Computed values

NiAs-type baria (P6$_3$/mmc) (+2% (10$\bar{1}$0) biaxial strain) was studied in vdW-DF2, where its V/N equals 23 Å³/atom.
2H-copper aluminum dioxide (-1.5% uniaxial strain parallel to [1$\bar{1}$00]) was studied in PET-OMAD-S (machine-learned potential), where its V/N equals 10 Å³/atom. When unstrained CuAlO2 (P63/mmc) is measured, the volume is 9.99 Å³/atom (diffraction).
Within HSE06, Cu2As (Fm-3m) is found to have a V/N of 15 Å³/atom. Experimentally, Cu2As (P4/nmm) has a volume of 14.21 Å³/atom (diffraction).
Within r²SCAN, β-bismuth tetratitanate (+2% (001) biaxial strain) is found to have a V/N of 12 Å³/atom. As measured, unstrained Bi2Ti4O11 (C2/m) has a volume of 12.24 Å³/atom (diffraction).
ZrGaAl$_2$ (I4/mmm) (at 15 GPa) was studied in LDA, where its V/N equals 15 Å³/atom.
BaSrBiTaO$_6$ (Cm) was studied in SevenNet-0 (machine-learned potential), where its V/N equals 16 Å³/atom.
Within HSE06, KGaO2 (Pna21) is found to have a V/N of 16 Å³/atom. In experiments on KGaO2 (Pbca), the volume is 15.07 Å³/atom (diffraction).
Within PET-MAD-S 1.6 (machine-learned potential), Cu3ScAl2O6 (C2/m) is found to have a V/N of 11 Å³/atom.
Within MACE-MPA-0 (machine-learned potential), K$_2$TeBr$_3$Cl$_3$ (Cm) is found to have a V/N of 35 Å³/atom.
Within PBEsol, Ca$_5$SSe$_4$ (Immm) is found to have a V/N of 25 Å³/atom.
Within LDA, Mo$_3$S$_5$Se (P3m1) is found to have a V/N of 17 Å³/atom.
Within PBEsol, MgZr$_3$ (Pmm2) is found to have a V/N of 22 Å³/atom.